Simulation summary

1. L21 MnRu$_2$Ge: DFT (PBE) unit cell dimension a 6.002 Å; vs expt.: a = 5.985 Å (L21, 298 K)
2. La$_2$O$_2$Te (lanthanum oxytelluride) (space group I4/mmm, #139): HSEsol unit cell dimension a 4.083 Å, c-axis length 12.985 Å; vs expt.: a = 4.113, c = 13.08 Å (diffraction)
3. Cs$_2$CrO$_4$ (cesium chromate) (space group Pnma, #62): BLYP unit cell dimension a 8.707 Å, b 6.573 Å, c-axis length 11.705 Å; vs expt.: a = 8.363, b = 6.226, c = 11.135 Å (diffraction, on the paper's own axes)
4. rhombohedral bismuth triiodide: revPBE (remark: it relaxed far from the starting structure) unit cell dimension a 8.023 Å, c-axis length 28.804 Å; vs expt.: a = 7.5 Å
5. kesterite-type copper zinc germanium sulfide: revPBE+D3 unit cell dimension a 5.258 Å, c-axis length 10.449 Å; vs expt.: a = 5.342, c = 10.51 Å (X-ray diffraction)
6. wurtzite beryllium oxide: revPBE+D3 unit cell dimension a 2.685 Å, c-axis length 4.361 Å; vs expt.: a = 2.7, c = 4.39 Å (hexagonal)
7. BaNiF$_4$ (barium nickel fluoride) (space group Cmc2$_1$, #36): HSEsol unit cell dimension a 4.105 Å, b 14.407 Å, c-axis length 5.760 Å; vs expt.: a = 4.14 Å (on the paper's own axes)
8. CoP2 (space group P21/c): optB88-vdW unit cell dimension a 5.573 Å, b 5.569 Å, c-axis length 5.637 Å, lattice parameter β 114.26 °; vs expt.: a = 5.55, b = 5.54, c = 5.61 Å (powder, on the paper's own axes)
9. orthorhombic ruthenium sesquisilicide: r2SCAN meta-GGA unit cell dimension a 11.082 Å, c-axis length 5.537 Å; vs expt.: a = 10.991, b = 8.905, c = 5.495 Å (diffraction, on the paper's own axes)
10. zircon-type lutetium phosphate (space group I4$_1$/amd, #141): optB88-vdW unit cell dimension a 6.826 Å, c-axis length 6.003 Å; vs expt.: a = 6.79, c = 5.956 Å (298 K, diffraction)
11. B2 HfRu (space group Pm-3m): r2SCAN-L unit cell dimension a 3.242 Å; vs expt.: a = 3.225 Å (diffraction)
12. Al$_4$W (space group Cm, #8): HSEsol unit cell dimension a 5.221 Å, b 17.643 Å, c-axis length 5.189 Å, lattice parameter β 99.86 °
13. chalcopyrite lithium gallium telluride: PBE0 unit cell dimension a 6.354 Å, c-axis length 11.829 Å; vs expt.: a = 6.338, c = 11.701 Å (chalcopyrite, 300 K, powder XRD)
14. D022 NbAl3 (space group I4/mmm): BLYP unit cell dimension a 3.887 Å, c-axis length 8.751 Å; vs expt.: a = 3.841, c = 8.641 Å
15. Au$_3$Tm (space group Pmmn, #59): vdW-DF2 unit cell dimension a 5.131 Å, b 6.589 Å, c-axis length 5.247 Å; vs expt.: a = 5.068, b = 6.03, c = 4.93 Å (diffraction, on the paper's own axes)
16. Bi$_2$Ba$_3$TeO$_9$ (space group P$\bar{3}$c1, #165): DFT-LDA unit cell dimension a 6.138 Å, c-axis length 14.494 Å; vs expt.: a = 6.183, c = 14.864 Å (diffraction)
17. CsCl-type RhHf: r2SCAN+D3 unit cell dimension a 3.240 Å; vs expt.: a = 3.227 Å (experimental value quoted from Pearson's Handbook)
18. YbAl2 (space group Fd-3m): HSEsol unit cell dimension a 7.901 Å; vs expt.: a = 7.877 Å (Cu2Mg type)
19. perovskite barium zirconium sulfide (space group Pnma, #62): DFT (PBEsol) unit cell dimension a 7.072 Å, b 9.911 Å, c-axis length 6.923 Å; vs expt.: a = 7.076, b = 9.991, c = 7.027 Å (single crystal, 296 K, single-crystal X-ray diffraction, on the paper's own axes)
20. hexagonal niobium disilicide: BEEF-vdW unit cell dimension a 4.803 Å, c-axis length 6.606 Å; vs expt.: a = 4.785, c = 6.576 Å (CrSi2 type (C40), X-ray diffraction)
21. alpha-strontium phosphate: RPBE unit cell dimension a 5.542 Å, c-axis length 20.370 Å; vs expt.: a = 5.39 Å (single crystal, single-crystal diffraction)
22. Ti2AlN (space group P63/mmc): rVV10 unit cell dimension a 3.002 Å, c-axis length 13.663 Å; vs expt.: a = 2.999, c = 13.65 Å
23. tetragonal dimanganese antimonide: optB86b-vdW unit cell dimension a 3.889 Å, c-axis length 6.353 Å; vs expt.: a = 4.08, c = 6.56 Å (Cu2Sb type)
24. Sn$_2$P$_2$Se$_6$ (tin selenohypodiphosphate) (space group P2$_1$/c, #14): rVV10 unit cell dimension a 7.044 Å, b 7.664 Å, c-axis length 11.994 Å, lattice parameter β 124.57 °; vs expt.: a = 6.808, b = 7.682, c = 11.667 Å (single crystal, 293 K, single-crystal X-ray diffraction, on the paper's own axes)